| Crystal | Symmetry | Case | measured | Method | Remark | Result |
|---|---|---|---|---|---|---|
| orthorhombic GeO8SiSr4 | Cmmm | - | - | DFT-HSE06 | - | volume per atom 12.5 Å3/atom |
| tetragonal AlAu3Mn2 (1 1 0) | P4mm | 9.5-Å-thick slab | - | optB88-vdW | doubtful: it includes the strain energy of another functional's geometry | surface energy 1.17 J/m^2 |
| trigonal Al11GeIn12P20Sb4 | P3m1 | - | - | BEEF-vdW | - | DOS within ~0.4 eV of EF 0.085 states/eV per atom |
| trigonal AuBiInNi3 | P3m1 | Pb substitutional on In (PbIn), on 1 of 6 sublattice sites | - | DFT-r2SCAN | - | DOS within ~0.4 eV of EF 0.531 states/eV per atom |
| Al2Se2S3 | C2/m | - | - | PBE0 | - | calculated band-gap energy 2.58 eV |
| NbTaVW | - | (110) slab, approximately 11 Å thick, with Ti on the outermost Nb sites | - | DFT-r2SCAN | - | vacuum work function 4.73 eV |
| Al2PAs | R3 | Zn substituting for Al (site 3 of 4), 1 in 16 | - | DFT-HSE06 | doubtful: it includes the strain energy of another functional's geometry | substitution energy E_sub 1.33 eV |
| tetragonal AgLa5Zn4 | P4/mmm | - | - | DFT-r2SCAN | - | calculated band-gap energy 0.00 eV |
| PdNi3 | R-3m | - | - | vdW-DF2 | doubtful: it includes the strain energy of another functional's geometry | E_form 0.19 eV per atom |
| monoclinic Fe3Nb2Zn3Zr4 | C2/m | - | - | PBEsol+DMFT | - | calculated band-gap energy 0.00 eV |
| tetragonal Pb2S3SeSn2 | P4mm | - | - | PET-OMat-S (machine-learned potential) | - | volume per atom 27.0 Å3/atom |
| Ti3In | Pmmn | (001) surface, 10.5 Å film | - | MS-PBEl | - | DOS within ~0.2 eV of EF 1.045 states/eV per atom |
| Ca2MgSbBi | Cmc21 | - | - | TASK | - | directionally averaged hole effective mass (harmonic mean) 0.276 m_e |
| o-FeLuO3 | - | - | FeLuO3 (P63cm): ordered moment = 2.84 μB (for Fe, 6 K, neutron diffraction) | DFT-HSE06 | - | maximum atom-resolved spin moment 4.181 μB |
| triclinic P3Ru (0 0 1) | P-1 | 3.6-Å-thick slab | - | DFT-PBEsol | - | surface energy 1.54 J/m^2 |
| RuRh3 | Pm-3m | - | - | HSEsol | - | DOS within ~0.4 eV of EF 0.925 states/eV per atom |
| hexagonal Ca2IN | P63/mmc | Sr substitutional on Ca (SrCa), on 1 of 16 sublattice sites | - | DFT-r2SCAN | - | substitution energy E_sub 0.27 eV |
| monoclinic BaC2 | C2/c | Cs substitutional on Ba (CsBa), doped with 12.5% cesium | - | DFT-PBEsol | doubtful: the cell isn't fully relaxed | net spin magnetization integrated over the cell 0.913 μB; maximum atom-resolved spin moment 0.029 μB |
| monoclinic Al3Ca2Ir2 (0 0 1) | C2/m | 12.8-Å-thick slab | - | DFT-PBEsol | - | surface energy 1.38 J/m^2 |
| trigonal Ag3Al6Zn | P-3m1 | neutral Al antisite on the Ag site (AlAg) (site 2 of 2), 40-atom supercell, elemental reference states | - | DFT-r2SCAN | - | formation energy E_f 0.49 eV |
| orthorhombic CNb4O8Sr2Ta | Fmm2 | intermediate pair | - | DFT-r2SCAN | - | minimum distance between the two carbon atoms 3.749 angstrom |
| Y4PtIn3 | P4/mmm | (110) surface, 12.5 Å film | - | DFT-PBEsol | - | vacuum work function 3.56 eV |
| HfTaGe | I4/mmm | Pb substituting for Ge, 1 in 10 | - | DFT-HSE06 | - | DOS within ~0.4 eV of EF 0.347 states/eV per atom |
| Mo4Cr5 | I4/mmm | - | - | DFT-r2SCAN | - | volume per atom 13.4 Å3/atom |
| trigonal Fe2Si (11-20) | P-3m1 | 7.8-Å-thick slab | - | SOGGA | doubtful: it includes the strain energy of another functional's geometry | surface energy 2.71 J/m^2 |
| orthorhombic AlGa2N2P | Imm2 | - | - | r2SCAN+SOC | doubtful: it includes the strain energy of another functional's geometry | E_form -0.62 eV per atom |
| triclinic Pb7S2Se2Te3 (1 0 0) | P-1 | 8.9-Å-thick slab | - | DFT-PBEsol | - | calculated band-gap energy 0.42 eV |
| cubic CuGaZr (1 1 0) | F-43m | 10.5-Å-thick slab | - | r2SCAN+rVV10 | - | vacuum work function 4.07 eV |
| orthorhombic Ag4Ge3SnSr2 | C222 | Li substitutional on Ag (LiAg) (site 1 of 3), on 1 of 12 sublattice sites | - | DFT-PBEsol | - | DOS within ~0.4 eV of EF 0.414 states/eV per atom |
| orthorhombic AlAs2Na3 | Ibam | P substitutional on As (PAs), on 1 of 16 sublattice sites | - | DFT-r2SCAN | - | unit-cell edge length a 6.923 angstrom; unit-cell edge length b 13.53 angstrom; c-axis lattice parameter 6.159 angstrom; mean distance between the dopant and its 2 nearest neighbours 2.407 angstrom; relative change in mean atomic volume -0.466 % |
| TiSnS3Se | Imm2 | Te substituting for Se, 1 in 6 | - | HISS | - | DOS within ~0.4 eV of EF 0.027 states/eV per atom |
| tetragonal FePdSi2Y (1 0 0) | I-4m2 | 5.9-Å-thick slab | - | DFT-r2SCAN | doubtful: it includes the strain energy of another functional's geometry | surface energy 1.79 J/m^2 |